First-principles data

rev-vdW-DF2 run on IrAgCu2Al4 (P3m1), +0.8% [0001] uniaxial strain finished: density of states within about 0.2 eV of the Fermi level = 0.234 states/eV per atom
rVV10 run on InGaCuO4 (R3m) finished: net magnetic moment = 0.1 μB per atom
r2SCAN meta-GGA run on NbMoTi2O8 (C222), biaxially strained by -3% in the (001) plane finished: net magnetic moment = 0.2 μB per atom
PET-OMAD-S (machine-learned potential) run on Au4GeSb3 (Pm-3m) finished: formation energy = 0.0 eV per atom
r2SCAN meta-GGA run on WMo4Ge3 (I4/mcm) finished: volume = 15 Å³ per atom
PET-OMat-S (machine-learned potential) run on Ca3NbFe2S9 (P-3m1) finished: volume = 21 Å³ per atom
rVV10 run on C16H28AgN2O2 (C2/c) (remark: without LO-TO splitting) finished: highest zone-center phonon frequency = 3126 cm⁻¹
M06-HF run on Th4N2Bi2SO (C222) finished: calculated smallest direct gap = 5.161 eV
HISS run on GdNb2Al4 (I4/mmm) finished: net magnetic moment = 1.0 μB per atom
MACE-MPA-0 (machine-learned potential) run on NbCrPt6 (P-6m2) finished: elastic constant C44 = 60.40 GPa, Poisson's ratio (Hill average) = 0.341, longitudinal speed of sound in a polycrystal = 4.429 km/s, transverse speed of sound in a polycrystal = 2.177 km/s, elastic Debye temperature = 291.7 K
rSCAN run on Ta2IrAl3 (P6_3/mmc) finished: density of states within about 0.4 eV of the Fermi level = 0.488 states/eV per atom
SG4 run on In4HgTe3 (P2/c) (remark: doubtful: it includes the strain energy of another functional's geometry) finished: formation energy = -0.2 eV per atom
PET-OMat-S (machine-learned potential) run on ordered In0.125Ga0.625Al0.25P0.25As0.75 (Fmm2), biaxially strained by -1.5% in the (001) plane finished: energy relative to the unstrained cell = 3.313 meV/atom, mean in-plane stress, positive in tension = -1.550 GPa
r2SCAN meta-GGA run on vanadium monosulfide (Pnma) finished: lattice constant a = 5.848 Å, lattice constant b = 3.215 Å, lattice constant c = 5.759 Å, density = 5.092 g/cm³, mean distance to the nearest neighbour = 2.323 Å, shortest distance from V to another atom = 2.323 Å [measured: a = 5.854, b = 3.31, c = 5.825 Å (diffraction, on the paper's own axes); VS (hexagonal, P63/mmc): density 4.89 g/cm³ (theoretical density)]
MS1 run on ZrGaZn2 (I4/mmm) (remark: doubtful: it includes the strain energy of another functional's geometry) finished: formation energy = -0.3 eV per atom
r2SCAN meta-GGA run on BaNi4InO7 (F-43m), ++−− spin pattern finished: density of states within about 0.4 eV of the Fermi level = 0.577 states/eV per atom, largest spin moment on one atom = 1.569 μB, energy relative to the parallel start = 104.4 meV per Ni atom
r2SCAN+rVV10 run on Nb4W2CoNi (R-3m), +2% biaxial strain in the (0001) plane finished: density of states within about 0.2 eV of the Fermi level = 0.804 states/eV per atom, spin polarisation near the Fermi level = 3.39 %, largest spin moment on one atom = 1.679 μB
r2SCAN meta-GGA run on Ta2Nb2Ru5Co (P-1) finished: volume = 15 Å³ per atom
DFT-LDA run on Mo2Ni (I4/mcm), biaxially strained by -0.8% in the (001) plane finished: density of states within about 0.2 eV of the Fermi level = 1.062 states/eV per atom
AM05 run on CoPtPdCu (P4mm), uud spin arrangement finished: density of states within about 0.4 eV of the Fermi level = 1.201 states/eV per atom, spin polarisation near the Fermi level = -12.13 %, largest spin moment on one atom = 1.869 μB, energy relative to the parallel start = 186.5 meV per Co atom
LAK run on YVNi2Sn2 (R3m) finished: hole mass (harmonic mean over directions) = 1.075 m_e
DD-PBE0 run on CsNa2NbSe4 (I-42m) finished: calculated smallest direct gap = 3.026 eV
PET-OMAD-S (machine-learned potential) run on ScHfAs (P4/nmm) finished: bulk modulus = 100 GPa
GGA-PBEsol run on Nb3Co8Pt (P3m1), at 9 GPa finished: density of states within about 0.4 eV of the Fermi level = 1.265 states/eV per atom, spin polarisation near the Fermi level = -5.37 %, largest spin moment on one atom = 0.539 μB
BLYP run on NaLiAuF6 (P-31c) (remark: doubtful: it includes the strain energy of another functional's geometry) finished: formation energy = -2.0 eV per atom
GGA-PBEsol run on Sr2Co3Sb4 (P-4m2) finished: lowest optical phonon at the zone centre (negative if imaginary) = 52.49 cm⁻¹
r2SCAN meta-GGA run on ScSbSe3, sheet finished: lowest optical phonon at the zone centre (negative if imaginary) = 54.19 cm⁻¹
GGA-PBEsol run on ordered CdSe0.5Te0.5 (P-4m2), +1% [100] uniaxial strain finished: volume = 31 Å³ per atom
rev-vdW-DF2 run on Pb2Se3 (R-3c), biaxially strained by -0.5% in the (0001) plane finished: volume = 31 Å³ per atom
HSE06 hybrid DFT run on CePt4In (F-43m) finished: volume = 18 Å³ per atom
MACE-MPA-0 (machine-learned potential) run on ScTa5 (C2/m) finished: bulk modulus = 140 GPa
r2SCAN meta-GGA run on UNi2Al3 (P6/mmm) (remark: not the ground state) finished: volume = 16 Å³ per atom